Computed values

- InSbSe4 in P1, #1: rVV10 volume 27 Å³ per atom
- Cd3Hg2Te5 in Imm2, #44: r2SCAN meta-GGA volume 35 Å³ per atom
- Sr2ZrIrO6 in C2/m, #12: SevenNet-l3i5 (machine-learned potential) volume 13 Å³ per atom
- RbMgBiCl6 in P312, #149, under an applied pressure of 1.5 GPa: DFT (PBEsol) volume 29 Å³ per atom
- Al4As3Sb in R3m, +2% uniaxial strain along [0001]: DFT (PBEsol) volume 25 Å³ per atom
- CuPt2AgAl4 in Cmmm, #65: r2SCAN meta-GGA volume 14 Å³ per atom
- Sn3WSe8 in R-3m: r²SCAN+rVV10 volume 26 Å³ per atom
- CaZrO3 in I4/mcm, #140: MACE-MPA-0 (machine-learned potential) volume 14 Å³ per atom; vs measured: CaZrO3 (Pm-3m): volume = 12.99 Å³/atom (diffraction)
- ZrSnTe4 in Imm2, #44: r²SCAN+rVV10 volume 30 Å³ per atom
- Ru4PtNi in Cm, #8, ordered Cm structure with 50% unlike-atom pairs: DFT (PBEsol) volume 13 Å³ per atom
- SnCdZn2O4 in P3m1, #156: DFT (PBEsol) volume 14 Å³ per atom
- Rb3RuH6 in Fm-3m, #225, under an applied pressure of 3 GPa: DFT (PBEsol) volume 15 Å³ per atom
- BaSrRu2O6 in Imm2, #44, ε_[001] = +1.5%, uniaxial: DFT (PBEsol) volume 12 Å³ per atom
- Mg2CdS2Te in Cmc21, +1.5% biaxial strain in the (001) plane: PET-OMAD-S+D3(BJ) (machine-learned potential) volume 26 Å³ per atom
- NbPtS2Se2 in Pm, #6: r²SCAN+D3(BJ) volume 21 Å³ per atom
- Mo3Cr5 in P4/mmm, #123: DFT (PBEsol) volume 13 Å³ per atom
- Sr2LuBiO6 in C2/m, -0.8% biaxial strain in the (010) plane: HSE06 hybrid DFT volume 14 Å³ per atom
- CoNiSi2 in P21, #4: DFT (PBEsol) volume 11 Å³ per atom
- RaSr4O5 in C2/m, #12: PET-MAD-S 1.6 (machine-learned potential) volume 18 Å³ per atom
- NiMoF6 in R-3, #148, ε_[0001] = +2.4%, uniaxial: DFT (PBEsol) volume 13 Å³ per atom
- TiTa2Nb4 in C2/m, #12: r2SCAN meta-GGA volume 18 Å³ per atom
- Sm2MnTiO6 in P21/c, #14: PBE+U volume 12 Å³ per atom; vs measured: volume = 12.14 Å³/atom (diffraction)
- Ni2SiO4 in Fd-3m, +2% biaxial strain in the (001) plane: rigid-ion Morse (force field) volume 10 Å³ per atom; vs measured: unstrained Ni2SiO4 (Fd-3m): volume = 9.30 Å³/atom (293 K, diffraction)
- C11H7N in P21, #4, (001) plane strained biaxially by +2.25%: rVV10 volume 10 Å³ per atom; vs measured: unstrained C11H7N (P21): volume = 10.20 Å³/atom (100 K, diffraction)
- MoCl6 in P-31m, #162: PET-OMat-S+D3(BJ) (machine-learned potential) volume 25 Å³ per atom
- SrCu3 in R-3m, #166: HSE12s volume 21 Å³ per atom
- Hf4MoWPb2 in P4/mmm, #123, (100) plane strained biaxially by +2%: MACE-MPA-0 (machine-learned potential) volume 21 Å³ per atom
- Mn2Pt5Co in P3m1, #156, (0001) plane strained biaxially by +1.5%: DFT (PBEsol) volume 14 Å³ per atom
- FeCo7 in Fm-3m, #225, (001) plane strained biaxially by +2%: MS-B86bl volume 11 Å³ per atom
- Al2S3 in I41md: r2SCAN meta-GGA volume 24 Å³ per atom
- Mg3NiO4 in Cmmm, #65: PET-OMat-S (machine-learned potential) volume 10 Å³ per atom
- cinnabar (HgS) in P3221: rev-vdW-DF2 volume 24 Å³ per atom; vs measured: volume = 23.55 Å³/atom (diffraction)